alpha-quartz silica (No. 154), biaxial ε_∥ = -4.5%, (0001) plane; PBE; calculated band gap 5.9 eV [experiment: unstrained SiO2 (quartz, P3121): band gap = 9.0 eV (approximate)]
Nb2WVO8 (No. 12); HSE06 (remark: not the ground state); calculated band gap 0.0 eV
HgZnS2 (P63mc), +4.5% shear strain between [1-100] and [0001]; HSE06@PBE; calculated band gap 1.4 eV
Ga3AlP4 (No. 156); PBE; calculated band gap 1.4 eV
AuAg2Sn2 (No. 41); PBEsol+SOC; calculated band gap 0.0 eV
SrC2 (C2/c), on the lattice of CaC2; HSE06; calculated band gap 2.8 eV
Eu2MgO3 (No. 71), biaxial ε_∥ = -1.6%, (010) plane; PBEsol; calculated band gap 0.0 eV
InSc3N4 (P-6m2); RPBE; calculated band gap 1.3 eV
Zr2S3Se, two-dimensional (2D) nanosheet, in-plane ε_xx = ε_yy = +0.8%; PBEsol; calculated band gap 0.9 eV
BaZnAsF (No. 129); r2SCAN; calculated band gap 0.6 eV
TaSi3C2Ge2 (No. 6); PBE; calculated band gap 0.0 eV
CuPt-ordered Ga2SbAs (R3m); BLYP; calculated band gap 0.0 eV [experiment: GaAs0.5Sb0.5 (alloy, F-43m): band gap = 0.81 eV]
cubic LaAlO3 (Pm-3m); PBE; calculated band gap 3.5 eV [experiment: LaAlO3 (R-3c): band gap = 5.6 eV (single crystal, optical measurement)]
NaAuCl2 (No. 123), same cell size and shape as NaAgCl2; TPSS; calculated band gap 0.0 eV
Sr2NCl (R-3m); HSE06@PBE; calculated band gap 3.0 eV
WMoTe4 (No. 164), (0001)-plane biaxial strain: +1.5%, cell clamped out of plane; HSE06@PBE; calculated band gap 1.1 eV
GaAl3N4 (Pm), +2.25% biaxial strain in the (001) plane, other dimensions held; HSE06@PBE; calculated band gap 4.5 eV [experiment: Al0.75Ga0.25N (alloy, wurtzite, P63mc): band gap = 5.25 eV (film, 300 K, deep-UV photoluminescence)]
MgHgZn2Te4 (No. 115), -1.5% uniaxial deformation along [100]; PBEsol; calculated band gap 0.6 eV
copper antimony disulfide (CuSbS2) (No. 166); PBE; calculated band gap 0.0 eV [experiment: CuSbS2 (Pnma): band gap = 1.4 eV (powder, diffuse reflectance)]
PbZnS2 (No. 166); r2SCAN0 (remark: doubtful: the step to a band edge, which was taken from another method's bands, may not hold here); calculated band gap 1.4 eV
InGa5As6 (No. 156); r2SCAN; calculated band gap 0.5 eV
InBPAs (P3m1), +1.6% biaxial strain in the (10-10) plane, other dimensions held; LDA; calculated band gap 0.0 eV
Al4PAs3 (No. 38), +1.8% [001]/[010] shear strain; HSE06@PBE; calculated band gap 1.9 eV
2H-tin disulfide (No. 164), biaxial ε_∥ = -0.8%, (0001) plane; GW (G0W0@PBE); calculated band gap 2.2 eV [experiment: unstrained SnS2 (CdI2 type, P-3m1): band gap = 2.22 eV (single crystal, 300 K, indirect, allowed transitions, optical absorption)]
wurtzite InAs (P63mc), -1% biaxial strain in the (0001) plane; PBEsol; calculated band gap 0.0 eV [experiment: InAs (wurtzite, P63mc): band gap = 0.48 eV (nanostructure, 10 K, polarized photocurrent spectroscopy)]
sodium yttrium fluoride (NaYF4) (No. 166), +1.5% uniaxial deformation along [0001]; HSE06; calculated band gap 8.8 eV
In3P2As (No. 156), (0001)-plane biaxial strain: +2%, cell clamped out of plane; PBE0; calculated band gap 1.7 eV
LaIrIn5 (P4/mmm), +1.6% biaxial strain in the (001) plane; PBEsol; calculated band gap 0.0 eV
MnCu7As4 (Amm2), on the lattice of MnCu7Sb4; PBE; calculated band gap 0.0 eV
alpha-cesium lead bromide; LDA; calculated band gap 1.5 eV
cadmium silicon arsenide (CdSiAs2) (No. 39), same cell size and shape as CdGeAs2; r2SCAN; calculated band gap 0.0 eV [experiment: unstrained CdSiAs2 (I-42d): band gap = 1.6 eV]
BaCaGa4O8 (Imm2), +1% biaxial strain in the (001) plane; HSE06@PBE; calculated band gap 4.9 eV